Within r2SCAN, Ti4PtAg (P4/mmm) (remark: without LO-TO splitting) is found to have a highest-frequency Γ mode without LO–TO splitting of 321 cm⁻¹.
Within PBEsol, HfPb2GeO8 (Cmm2) (remark: without LO-TO splitting) is found to have a highest-frequency Γ mode without LO–TO splitting of 732 cm⁻¹.
Cs2PbZn2O4 (C2/m) was studied in PBEsol (remark: without LO-TO splitting), where its highest-frequency Γ mode without LO–TO splitting equals 475 cm⁻¹.
Within PBEsol, Co2P2O7 (C2/m) (remark: without LO-TO splitting) is found to have a highest-frequency Γ mode without LO–TO splitting of 1131 cm⁻¹.
RbLuS2 (P6_3/mmc) (cell parameters taken from RbScS2) was studied in HSE06 (remark: without LO-TO splitting), where its highest-frequency Γ mode without LO–TO splitting equals 320 cm⁻¹.
Mg2Ge2PBi3 (C2) was studied in PBEsol (remark: without LO-TO splitting), where its highest-frequency Γ mode without LO–TO splitting equals 349 cm⁻¹.
Within PET-OMAD-S (machine-learned potential), PbSi3CGe3 (Amm2) (cell parameters taken from SnSi3CGe3) (remark: without LO-TO splitting) is found to have a highest-frequency Γ mode without LO–TO splitting of 650 cm⁻¹.
Within r2SCAN, AgRhPdZn (F-43m) (remark: without LO-TO splitting) is found to have a highest-frequency Γ mode without LO–TO splitting of 202 cm⁻¹.
Within PBEsol, Zr2Ga (P6_3/mmc) (remark: without LO-TO splitting) is found to have a highest-frequency Γ mode without LO–TO splitting of 221 cm⁻¹.
ZrSnO4 (I-4m2) (biaxially strained by +0.8% in the (001) plane) was studied in PET-OMat-S (machine-learned potential) (remark: without LO-TO splitting), where its highest-frequency Γ mode without LO–TO splitting equals 655 cm⁻¹.
Pt3Cd (P-6m2) was studied in PBEsol (remark: without LO-TO splitting), where its highest-frequency Γ mode without LO–TO splitting equals 193 cm⁻¹.
Within PBEsol, HfTi2GeC4 (P3m1) (remark: without LO-TO splitting) is found to have a highest-frequency Γ mode without LO–TO splitting of 702 cm⁻¹.
Measurements on unstrained Si3N4 (P63/m) find a highest zone-centre phonon of 1047 cm⁻¹ (Raman). Within PET-OMAD-S (machine-learned potential), beta-silicon nitride ([0001], [11-20] shear strain component = +1.12%) (remark: without LO-TO splitting) is found to have a highest-frequency Γ mode without LO–TO splitting of 1027 cm⁻¹.
Within PBEsol, ferruccite (sodium tetrafluoroborate) (at 4.5 GPa) (remark: without LO-TO splitting) is found to have a highest-frequency Γ mode without LO–TO splitting of 1112 cm⁻¹.
Within HSE06, La2CuAsS5 (Ima2) (remark: without LO-TO splitting) is found to have a highest-frequency Γ mode without LO–TO splitting of 396 cm⁻¹.
Within r2SCAN+D3(BJ)-ATM, Sr3Sc2O5Se (P4/mmm) (remark: without LO-TO splitting) is found to have a highest-frequency Γ mode without LO–TO splitting of 751 cm⁻¹.